First-principles data

Compound  Space group  System  Theory  Remark  Result  observed
Pb2YInSe5  Cmc21  -  MACE-MPA-0 (machine-learned potential)  without LO-TO splitting  top optical phonon 231 cm-1  -
tetragonal NbHf2N3  I4/mmm, no. 139  under uniaxial strain of -2.4% in the [001] direction  PBEsol  -  volume 10.9 Å³/atom  -
zinc blende gallium mononitride  -  -  PBE  -  bulk modulus 172 GPa  GaN (hexagonal, P63mc): bulk modulus = 188 GPa
LaRh3  R-3m  -1% uniaxial strain along [11-20]  PBEsol  -  lattice constant c 26.32 Å; density 10.57 g/cm³; mean distance to the nearest neighbour 2.712 Å; shortest distance from Rh to its first shell of neighbours 2.605 Å; longest distance from Rh to its first shell of neighbours 2.744 Å; mean transverse strain 0.417 %  unstrained LaRh3 (R-3m): a = 5.326, c = 26.46 Å (diffraction)
NaAgO  F-43m  -  AM05  -  calculated band gap 0.00 eV  -
h-BN  P63/mmc  -1.5% biaxial strain in the (0001) plane  LDA  -  energy relative to the unstrained cell 14.21 meV/atom; mean in-plane stress, positive in tension -17.93 GPa  -
tetragonal Pd2FeMn  P4/mmm, no. 123  -  WC  not the ground state  calculated band gap 0.00 eV  -
monoclinic V2Se5  P2/m, no. 10  at a pressure of 3 GPa  PBEsol  -  density 5.045 g/cm³; mean distance to the nearest neighbour 2.354 Å; shortest distance from V to another atom 2.270 Å  -
cubic In4ZnMgO8  F-43m, no. 216  under biaxial strain of -2% in the (001) plane  PBE  -  density 6.178 g/cm³; mean distance to the nearest neighbour 2.079 Å; shortest distance from Mg to its first shell of neighbours 2.034 Å; longest distance from Mg to its first shell of neighbours 2.034 Å; strain normal to the (001) plane 2.137 %  -
SiO2  C2/c  -0.75% biaxial strain in the (001) plane  PBE  -  lattice constant a 8.885 Å; lattice constant b 4.962 Å; lattice constant c 8.984 Å; density 2.177 g/cm³; mean distance to the nearest neighbour 1.630 Å; shortest distance from O to its first shell of neighbours 1.625 Å  unstrained SiO2 (phase not stated): density = 2.66 g/cm³ (298 K)
hexagonal Co2Ta9S6  P-62m, no. 189  under biaxial strain of -0.75% in the (0001) plane  PBE  -  lattice constant a 10.20 Å; lattice constant c 3.369 Å; density 10.60 g/cm³; mean distance to the nearest neighbour 2.460 Å; shortest distance from Ta to its first shell of neighbours 2.408 Å; longest distance from Ta to its first shell of neighbours 2.551 Å  -
hexagonal gallium monophosphide  -  -  WC  -  volume 20.6 Å³/atom  GaP (F-43m): volume = 20.24 Å³/atom (diffraction)